GGA-PBEsol run on rhombohedral Ba2 La1 O6 Ta1 (R3̄), substitutional Ce impurity at the La site (CeLa), 1/4 substitution finished: calculated maximum bandgap in the neighbourhood of the Fermi energy = 3.632 eV, calculated E_gap (HOMO-LUMO) = 0.000 eV
PBEsol0+SOC run on tetragonal Al2 As3 Ga4 P3 (P4̄m2), substitutional In impurity at the Ga site (InGa) (site 1 of 2), 1/16 substitution finished: calculated maximum bandgap in the neighbourhood of the Fermi energy = 2.326 eV, calculated E_gap (HOMO-LUMO) = 2.326 eV
PBE0-1/3 run on chalcopyrite CuAlTe₂, substitutional W impurity at the Cu site (WCu), 1/8 substitution (remark: doubtful) finished: calculated maximum bandgap in the neighbourhood of the Fermi energy = 1.680 eV, calculated E_gap (HOMO-LUMO) = 1.680 eV; vs expt.: undoped CuAlTe2 (I-42d): band gap 2.06 eV (approximate)
HSE run on monoclinic Cd5 Mg3 S6 Se2 (Cm), neutral vacant Mg site (VMg) (next to 3 S and 1 Se), supercell size: 32 atoms (remark: doubtful: the k-mesh, or the interpolation on it, may be too coarse) finished: calculated maximum bandgap in the neighbourhood of the Fermi energy = 2.439 eV
GGA-PBEsol run on MgCd2S3 (Immm) finished: calculated maximum bandgap in the neighbourhood of the Fermi energy = 0.593 eV, calculated E_gap (HOMO-LUMO) = 0.593 eV
HISS run on tetragonal Ga2 S2 Te1 (I4₁md), substitutional Ta impurity at the Ga site (TaGa), 1/16 substitution (remark: doubtful) finished: calculated maximum bandgap in the neighbourhood of the Fermi energy = 1.877 eV
r²SCAN run on ZnSiO3 (Ibam) (remark: doubtful: a label or description may not fit the structure that was computed) finished: calculated maximum bandgap in the neighbourhood of the Fermi energy = 4.038 eV, calculated E_gap (HOMO-LUMO) = 4.038 eV
DFT-LDA run on rhombohedral LaGaO₃, substitutional Pb impurity at the Ga site (PbGa), 1/8 substitution finished: calculated maximum bandgap in the neighbourhood of the Fermi energy = 1.999 eV, calculated E_gap (HOMO-LUMO) = 0.000 eV; vs expt.: undoped LaGaO3 (Pnma): band gap 4.4 eV
HSE run on Zr2TiSiO8 (Cmm2) finished: calculated maximum bandgap in the neighbourhood of the Fermi energy = 3.865 eV, calculated E_gap (HOMO-LUMO) = 3.865 eV
DD-RSH-CAM run on tetragonal Cd1 Ge1 Na2 O4 (I4̄), neutral vacant Ge site (VGe), supercell size: 40 atoms finished: calculated maximum bandgap in the neighbourhood of the Fermi energy = 5.191 eV, calculated E_gap (HOMO-LUMO) = 5.191 eV, M_tot per cell = 4 μB, maximum site-projected spin moment = 0.987 μB
HSE run on rhombohedral B2 Eu3 O6 (R3̄c) finished: calculated maximum bandgap in the neighbourhood of the Fermi energy = 2.441 eV, calculated E_gap (HOMO-LUMO) = 2.441 eV, maximum site-projected spin moment = 6.835 μB
HSE run on orthorhombic F1 O2 Ta1 (Imma) finished: calculated maximum bandgap in the neighbourhood of the Fermi energy = 4.090 eV, calculated E_gap (HOMO-LUMO) = 4.090 eV; vs expt.: F1 O2 Ta1 (Pm-3m): optical gap 4.1 eV (powder, diffuse reflectance)
DD-r²SCANH run on LiInRh4O8 (F-43m) finished: calculated maximum bandgap in the neighbourhood of the Fermi energy = 2.293 eV, calculated E_gap (HOMO-LUMO) = 2.293 eV
r²SCAN+rVV10 run on hexagonal Bi2 Ge3 O9 (P6₃/m), substitutional P impurity at the O site (PO) (next to 1 Ge), 1/18 substitution finished: calculated maximum bandgap in the neighbourhood of the Fermi energy = 1.682 eV, calculated E_gap (HOMO-LUMO) = 1.185 eV
WC run on triclinic Cu1 La1 Sr1 Te3 (P1̄), neutral antisite Cu on the La sublattice (CuLa), supercell size: 36 atoms (remark: doubtful: the moment doesn't fit the electron count, so bands are partly filled on this k-mesh) finished: calculated maximum bandgap in the neighbourhood of the Fermi energy = 0.508 eV, calculated E_gap (HOMO-LUMO) = 0.000 eV
HSE run on cubic Mg1 S8 V4 (F4̄3m), substitutional Te impurity at the S site (Te_S) (4-fold site), 1/32 substitution finished: calculated maximum bandgap in the neighbourhood of the Fermi energy = 0.902 eV, calculated E_gap (HOMO-LUMO) = 0.902 eV, M_tot per cell = 24 μB, maximum site-projected spin moment = 1.771 μB
MN15 run on tetragonal Mg7 O8 Zn1 (P4/mmm) finished: calculated maximum bandgap in the neighbourhood of the Fermi energy = 7.088 eV, calculated E_gap (HOMO-LUMO) = 7.088 eV
r²SCAN run on Tl2MoO4 (C2), W substituting for Mo, 1 in 4 finished: calculated maximum bandgap in the neighbourhood of the Fermi energy = 3.531 eV, calculated E_gap (HOMO-LUMO) = 3.531 eV
TPSSh run on In2AlN3 (R3), neutral Al vacancy (site 1 of 2), 24-atom cell (remark: doubtful) finished: calculated maximum bandgap in the neighbourhood of the Fermi energy = 0.593 eV, calculated E_gap (HOMO-LUMO) = 0.593 eV
r²SCAN run on trigonal Al1 B4 In1 N6 (P3m1), substitutional Ga impurity at the In site (GaIn), 1/4 substitution finished: calculated maximum bandgap in the neighbourhood of the Fermi energy = 1.083 eV, calculated E_gap (HOMO-LUMO) = 1.083 eV
HSE run on rhombohedral S5 Se3 Zn8 (R3m), neutral vacant Se site (VSe) (site 3 of 3), supercell size: 48 atoms finished: calculated maximum bandgap in the neighbourhood of the Fermi energy = 2.359 eV, calculated E_gap (HOMO-LUMO) = 2.359 eV
HSE03 run on tetragonal K1 La1 O6 Ti2 (P4/mmm), substitutional N impurity at the O site (NO) (site 3 of 3), 1/24 substitution finished: calculated maximum bandgap in the neighbourhood of the Fermi energy = 1.436 eV, calculated E_gap (HOMO-LUMO) = 0.801 eV, M_tot per cell = 1 μB, maximum site-projected spin moment = 0.570 μB
HSE run on hexagonal H1 S1 Sc1 (P6̄m2) finished: calculated maximum bandgap in the neighbourhood of the Fermi energy = 1.731 eV, calculated E_gap (HOMO-LUMO) = 1.731 eV
DD-RSH-CAM run on α-NiMoO4 (C2/m) finished: calculated maximum bandgap in the neighbourhood of the Fermi energy = 5.142 eV, calculated E_gap (HOMO-LUMO) = 5.142 eV, maximum site-projected spin moment = 1.824 μB; vs expt.: optical gap 2.81 eV (powder, UV-Vis diffuse reflectance), ordered moment 1.45 μB (for Ni, 1.5 K, neutron powder diffraction)
optB86b-vdW run on Mg2Pb3S3Se2 (Cm), neutral Pb vacancy (site 2 of 3), 30-atom cell finished: calculated maximum bandgap in the neighbourhood of the Fermi energy = 1.007 eV, calculated E_gap (HOMO-LUMO) = 0.000 eV
DFT-LDA run on trigonal Bi4 Si1 Te7 (P3̄m1) finished: calculated maximum bandgap in the neighbourhood of the Fermi energy = 0.267 eV, calculated E_gap (HOMO-LUMO) = 0.267 eV
LMBJ run on monoclinic Al1 Ga1 N4 Sc2 (P2/m), substitutional Sn impurity at the Al site (SnAl), 1/4 substitution finished: calculated maximum bandgap in the neighbourhood of the Fermi energy = 2.347 eV, calculated E_gap (HOMO-LUMO) = 0.000 eV
DFT-LDA run on rhombohedral Cl2 I1 Na1 (R3̄m), substitutional Te impurity at the I site (TeI), 1/7 substitution (remark: doubtful) finished: calculated maximum bandgap in the neighbourhood of the Fermi energy = 0.506 eV
HSE run on BaSn2F5I (Pmma), O substituting for F (site 3 of 3), 1 in 20 finished: calculated maximum bandgap in the neighbourhood of the Fermi energy = 3.006 eV, calculated E_gap (HOMO-LUMO) = 0.000 eV
DD-RSH-CAM run on cubic Br6 Fr2 In1 Sc1 (Fm3̄m) finished: calculated maximum bandgap in the neighbourhood of the Fermi energy = 4.669 eV, calculated E_gap (HOMO-LUMO) = 4.669 eV
B3LYP run on LiNbO3-type ZnGeO₃ (R3c), substitutional As impurity at the Ge site (AsGe), 1/8 substitution finished: calculated maximum bandgap in the neighbourhood of the Fermi energy = 1.431 eV, calculated E_gap (HOMO-LUMO) = 0.860 eV, M_tot per cell = 1 μB, maximum site-projected spin moment = 0.196 μB
r²SCAN run on CuBi3O6 (P2/m), neutral Li interstitial, 40-atom cell finished: calculated maximum bandgap in the neighbourhood of the Fermi energy = 1.095 eV, calculated E_gap (HOMO-LUMO) = 0.000 eV